Computed values

formula & symmetry & system & functional & result & measured \\
\hline
IrAl$_5$ & #167 & - & PET-OMat-S (machine-learned potential) & average volume per atom 15.2 Å3/atom & - \\
cubic CsO4Cl & F-43m & - & PBE & calculated band gap E$_g$ 5.33 eV & - \\
Cu$_3$Sn & #221 & - & PBEsol & ρ 9.252 g/cm^3; mean distance to the closest neighbouring atom 2.698 angstrom; length of lattice vector a 3.815 angstrom; mean distance d$_{avg}$ of the 12 nearest atoms from the Cu site 2.698 angstrom & Cu3Sn (orthorhombic Cu3Ti type, Pmmn): density 8.9 g/cm³ \\
AgBi$_2$S$_3$Br & #11 & uniaxially strained by +1.2% along [100] & PBEsol & m$_e$* 0.28 mₑ & - \\
Sr$_2$SnZrO$_6$ & #38 & - & PBE & average volume per atom 14.2 Å3/atom & - \\
orthorhombic barium metaplumbate & - & uniaxially strained by -0.5% along [100] & PBEsol & average volume per atom 15.6 Å3/atom & unstrained BaPbO3 (Imma): volume 15.44 Å³/atom (diffraction) \\
V2CB & P4/mmm & - & PBE & average volume per atom 9.4 Å3/atom & - \\
HfTi$_2$ZrN$_4$ & #10 & - & AM05 & average volume per atom 10.5 Å3/atom & - \\
Cd4GeSiO8 & I-4 & - & PBE & ρ 5.478 g/cm^3; mean distance to the closest neighbouring atom 1.862 angstrom; length of lattice vector a 7.707 angstrom; c 6.924 angstrom; mean distance d$_{avg}$ of the 4 nearest atoms from the Cd site 2.224 angstrom & - \\
PbSi$_3$C$_3$Sn & #156 & - & SCAN & density of states within about 0.2 eV of the Fermi energy 0.214 states/eV per atom & - \\
In$_2$GaTe$_3$ & - & 2D sheet, in the In$_2$GaSe$_3$ lattice & HSE06@PBE & calculated direct gap E$_g$,dir 1.928 eV & - \\
ordered Sn$_{0.5}$Ge$_{0.5}$ & #194 & - & LDA & density of states within about 0.2 eV of the Fermi energy 0.513 states/eV per atom; avg. Fermi velocity v$_F$ 10.91 10⁵ m/s & - \\
SnZnS$_2$ & #187 & - & r2SCAN+rVV10+SOC & calculated band gap E$_g$ 0.79 eV & - \\
beta-gallium oxide & - & +3% biaxial strain parallel to (001) & PBE & average volume per atom 11.5 Å3/atom & unstrained Ga2O3 (C2/m): volume 10.44 Å³/atom (273 K, diffraction) \\
Bi2TeSe & P3m1 & - & rVV10 & heat of formation -0.26 eV per atom & - \\
BaPbTi$_2$O$_6$ & #160 & - & r2SCAN0 & calculated direct gap E$_g$,dir 4.954 eV & - \\